{"formula": "Al₃AsSb₂", "sg": "P3m1, trigonal", "case": "at 1 gigapascals", "xc": "MS-PBEl", "calculated band gap [eV]": 0.89}
{"formula": "Cs₂SrCaCl₆", "sg": "Fm3̄m, cubic", "xc": "PBEsol", "calculated band gap [eV]": 5.14}
{"formula": "cadmium pyrovanadate", "sg": "C2/m, monoclinic", "xc": "LDA", "calculated band gap [eV]": 2.37}
{"formula": "Ca2NH", "sg": "P-3m1", "xc": "evGW0@PBEsol", "calculated band gap [eV]": 2.95}
{"formula": "TiRuRhMg", "sg": "F4̄3m, cubic", "xc": "PBEsol", "calculated band gap [eV]": 0.00}
{"formula": "FeSi-type PtAl", "case": "+0.8% biaxial strain parallel to (111)", "xc": "WC", "calculated band gap [eV]": 0.00, "expt.": "unstrained PtAl (cubic chiral B20 (FeSi type), P213): band gap 0 eV (metallic, no gap)"}
{"formula": "CdHgZn₂Se₄", "sg": "P3m1, trigonal", "xc": "r²SCAN+D3(BJ)", "calculated band gap [eV]": 0.63}
{"formula": "MgYCu₂Si₂", "sg": "P3̄m1, trigonal", "xc": "PBEsol", "calculated band gap [eV]": 0.00}
{"formula": "Sr₃S₂Se", "sg": "P3̄m1, trigonal", "xc": "HISS+SOC", "calculated band gap [eV]": 3.41}
{"formula": "WGe₅C₆", "sg": "C222, orthorhombic", "case": "at 3 gigapascals", "xc": "r2SCAN", "calculated band gap [eV]": 0.00}
{"formula": "zinc oxide", "sg": "F4̄3m, cubic", "xc": "r2SCAN", "calculated band gap [eV]": 1.13, "expt.": "band gap 3.27 eV (zinc blende)"}
{"formula": "Ti₂VW", "sg": "Fm3̄m, cubic", "xc": "PBEsol", "calculated band gap [eV]": 0.00}
{"formula": "TaW3Ag2", "sg": "Cmmm", "xc": "HSE06", "calculated band gap [eV]": 0.00}
{"formula": "LaHS₂", "sg": "P2₁/m, monoclinic", "xc": "rSCAN", "calculated band gap [eV]": 2.81}
{"formula": "ScHf₄Ti", "sg": "Amm2, orthorhombic", "case": "-2.4% biaxial strain parallel to (100)", "xc": "optB86b-vdW", "calculated band gap [eV]": 0.00}
{"formula": "tetragonal magnesium fluoride", "case": "Pnnm starting model", "xc": "WC", "calculated band gap [eV]": 7.09, "expt.": "band gap 12.4 eV (reflectance)"}